According to LDA, TiLaO<sub>2</sub>S (P4/mmm, #123) has a formation energy of -2.82 eV per atom.

At the GW (G₀W₀@PBE) level, BiLi<sub>3</sub> (P6<sub>3</sub>/mmc, #194) shows a calculated band gap of 0.80 eV. Experiment gives BiLi3 (Fm-3m) a band gap of 0.7 eV (thermal gap).

According to PBEsol, AlGa<sub>2</sub>N<sub>3</sub> (P3m1, #156) (+0.8% strain applied along the [0001] axis) has a lowest optical phonon at the zone centre (negative if imaginary) of 121.4 cm⁻¹, a mean electronic relative permittivity of 5.427, a long-wavelength refractive index (mean over directions) of 2.330 and a birefringence (extraordinary less ordinary index) of 0.006.

According to PBEsol, Mn<sub>2</sub>NiS<sub>4</sub> (Fd-3m, #227) has a formation energy of -0.67 eV per atom.

According to PBE, WHfCAl (R3m, #160) has an elastic Debye temperature of 340.7 K.

At the r²SCAN level, In<sub>3</sub>PAs<sub>2</sub> (Pmm2, #25) (biaxially strained by -2% in the (001) plane) shows a lowest optical phonon at the zone centre (negative if imaginary) of 39.49 cm⁻¹.

At the PBEsol level, V<sub>2</sub>Ti<sub>3</sub>ZrN<sub>6</sub> (Pmm2, #25) (biaxially strained by -0.8% in the (001) plane) shows a volume of 9.4 Å³ per atom.

At the HSE06@PBE level, Si<sub>2</sub>GeN<sub>4</sub> (P2<sub>1</sub>/m, #11) (-2% strain applied along the [010] axis) shows a calculated band gap of 5.32 eV.

At the PBE level, Al<sub>2</sub>MoKF<sub>6</sub> (Fm-3m, #225) shows a volume of 18.8 Å³ per atom.

According to LDA, Be12Hf (I4/mmm) has a calculated band gap of 0.00 eV.

At the PBE level, SnSrO<sub>3</sub> (P4/mbm, #127) (biaxially strained by -0.8% in the (001) plane) shows a strain normal to the (001) plane of 0.573 %.

According to SevenNet-l3i5 (machine-learned potential), TiAgK<sub>2</sub>F<sub>6</sub> (Fm-3m, #225) has a volume of 17.1 Å³ per atom.

At the PBE level, AlGa<sub>3</sub>As<sub>2</sub>Sb<sub>2</sub> (R3m, #160) (biaxially strained by +0.75% in the (0001) plane) shows a volume of 27.3 Å³ per atom.

At the SCAN level, wurtzite MgO (P6<sub>3</sub>mc, #186) (biaxially strained by -1.5% in the (11-20) plane) shows a calculated band gap of 4.21 eV. Measurements on unstrained MgO (phase not stated) find a band gap of 7.8 eV (bulk value, approximate).

At the PBEsol level, Li2InBi (Fm-3m) (at 2 GPa) shows a lattice constant a of 6.867 Å, a density of 6.927 g/cm³, a mean distance to the nearest neighbour of 2.973 Å and a mean distance from the Bi site to its 8 nearest neighbours of 2.973 Å.

According to LDA (VWN), ZnGaScO<sub>4</sub> (R3m, #160) has a calculated smallest direct gap of 2.387 eV.

At the PET-OMAD-S (machine-learned potential) level, AlW<sub>3</sub> (Immm, #71) shows a volume of 15.4 Å³ per atom.

According to HSEsol, rock salt GaP has a calculated band gap of 0.00 eV. In experiments on GaP (zinc blende, F-43m), the band gap is 2.26 eV (indirect).

At the r²SCAN+D3(BJ) level, ferroelectric NbLiO<sub>3</sub> (-3% strain applied along the [1-100] axis) (remark: doubtful) shows a mean electron effective mass of 1.27 electron masses.

According to r²SCAN, NbZr<sub>2</sub>Hf<sub>2</sub>C<sub>3</sub>N<sub>2</sub> (Imm2, #44) (biaxially strained by -3% in the (100) plane) has a lattice constant a of 3.314 Å, a lattice constant b of 4.433 Å, a lattice constant c of 15.74 Å, a density of 10.00 g/cm³, a mean distance to the nearest neighbour of 2.217 Å and a shortest distance from N to its first shell of neighbours of 2.216 Å.

According to PBEsol, Hf4TiO10 (C2/m) (remark: doubtful) has a hole mass (harmonic mean over directions) of 0.688 m_e.

At the PBEsol level, HgCd<sub>4</sub>Se<sub>5</sub> (Imm2, #44) shows a formation energy of -0.49 eV per atom.

At the PBE level, Ru<sub>2</sub>GeSi (P2<sub>1</sub>, #4) (at a pressure of 1.5 GPa) shows a calculated band gap of 0.16 eV. When RuSi0.5Ge0.5 (alloy, P213) at ambient pressure is measured, the band gap is 0.2 eV (electrical transport).

At the PET-MAD-S 1.6 (machine-learned potential) level, CdZn<sub>3</sub>S<sub>2</sub>Te<sub>2</sub> (P4/mmm, #123) shows a formation energy of -0.35 eV per atom.

According to r²SCAN, FeB<sub>2</sub> (P6/mmm, #191) (+2.4% strain applied along the [0001] axis) has a density of states within about 0.2 eV of the Fermi level of 0.560 states/eV per atom, a mean Fermi velocity of 3.322 10⁵ m/s, a spin polarisation near the Fermi level of -13.72 % and a largest spin moment on one atom of 1.852 μB.

According to PET-OMat-S (machine-learned potential), Co<sub>2</sub>Ge (Pnma, #62) (-2.25% strain applied along the [100] axis) has an energy relative to the unstrained cell of 4.271 meV/atom and a uniaxial stress, positive in tension of -5.435 GPa.

At the PBE level, a free-standing 2D crystal of WPCl (ε<sub>biax</sub> = +4% in plane) shows a lowest optical phonon at the zone centre (negative if imaginary) of 173.8 cm⁻¹.

At the PBE+D3(BJ) level, Na<sub>6</sub>AsBi (P-6m2, #187) shows a volume of 26.9 Å³ per atom.

According to LDA, Sn<sub>3</sub>CaSe<sub>2</sub>S<sub>2</sub> (P4/mmm, #123) (biaxially strained by +2% in the (001) plane) has an energy relative to the unstrained cell of 9.234 meV/atom and a mean in-plane stress, positive in tension of 2.892 GPa.

At the LDA level, ZnMgPI (P3m1, #156) shows a lowest optical phonon at the zone centre (negative if imaginary) of 36.48 cm⁻¹.

At the MACE-MPA-0 (machine-learned potential) level, Nb<sub>2</sub>ZrHfSi<sub>8</sub> (Imm2, #44) shows a volume of 15.7 Å³ per atom.

At the HSE06@PBE level, Sn<sub>2</sub>ZnMgO<sub>6</sub> (Pm, #6) (+1% strain applied along the [010] axis) shows a calculated smallest direct gap of 2.100 eV.